Calculated properties

HSE06 gives trigonal ZnMgO2 in P3m1 ((0001)-plane biaxial strain: +3%, cell clamped out of plane) a calculated minimum direct band gap of 3.234 eV. In the lab, ZnMgO2 (alloy, P63mc) shows a band gap of 4.5 eV (film).
AM05 predicts that hexagonal Na6CTe in P-6m2 (remark: doubtful: it includes the strain energy of another functional's geometry) has a ΔEf of 0.25 eV/atom.
r²SCAN gives orthorhombic Sn4Pt in Ccce (biaxially strained by +0.5% in the (001) plane) a unit-cell parameter a of 6.496 Å, a b-axis lattice constant of 11.52 Å, a cell length c of 6.439 Å, a density ρ of 9.232 g/cm3, a mean nearest-neighbor separation of 2.808 Å and a shortest Pt nearest-neighbour distance of 2.808 Å. As measured, Sn4Pt (Ccce) has a = 6.426, b = 11.381, c = 6.397 Å (diffraction, on the paper's own axes).
r²SCAN gives tetragonal IrLaSi3 in I4mm a lowest q = 0 optical phonon frequency ν_opt (minus sign if imaginary) of 115.5 cm⁻¹.
PBE gives monoclinic Al3In3Ag2Co2 in Pm (remark: doubtful) a N(E) within ~0.2 eV of EF of 0.331 states/eV per atom.
PBE+D3(BJ) gives high tridymite (silicon dioxide) (remark: doubtful) a direction-averaged hole mass mh (harmonic mean) of 1.471 m₀.
rev-vdW-DF2 gives hexagonal Ti2SiC in P-6m2 a N(E) within ~0.2 eV of EF of 0.367 states/eV per atom and a ⟨vF⟩ of 4.133 10⁵ m/s.
PBE gives rhombohedral Pb2ZnCuO6 in R3 a density ρ of 8.361 g/cm3, a mean nearest-neighbor separation of 2.081 Å, a unit-cell parameter a of 5.498 Å, a cell length c of 14.55 Å and a Pb-site bond length averaged over the 6 nearest neighbours of 2.250 Å.
PET-OMat-S (machine-learned potential) predicts that tetragonal CrWO6 in P4/mmm has a cell volume per atom of 13.8 Å^3/atom.
PBE gives SnGeO4 in Pnc2 a unit-cell parameter a of 5.061 Å, a b-axis lattice constant of 4.616 Å, a cell length c of 5.630 Å, a density ρ of 6.446 g/cm3 and a mean nearest-neighbor separation of 1.917 Å.
vdW-DF2 predicts that a sheet of CdNi2Cl6 has a magnetic moment of 0.44 Bohr magnetons per atom.
SevenNet-0 (machine-learned potential) predicts that tetragonal Cu2WTi in P4mm (remark: doubtful: it relaxed to a cell whose proportions differ from the given one's by over 8%; without LO-TO splitting) has a highest-frequency Γ mode without LO–TO splitting of 258 cm⁻¹.
rVV10 gives hexagonal MoSn3Se8 in P-6m2 a ΔEf of -0.14 eV/atom.
HSE06@PBE gives YLaAl2O6 in P-3m1 a calculated minimum direct band gap of 5.287 eV.
PBEsol gives Ti4In2BO in P-3m1 a density ρ of 6.202 g/cm3, a mean nearest-neighbor separation of 2.340 Å, a unit-cell parameter a of 3.168 Å, a cell length c of 13.80 Å and a B-site bond length averaged over the 6 nearest neighbours of 2.169 Å.
PBE gives a sheet of PbS a direction-averaged hole mass mh (harmonic mean) of 0.168 m₀.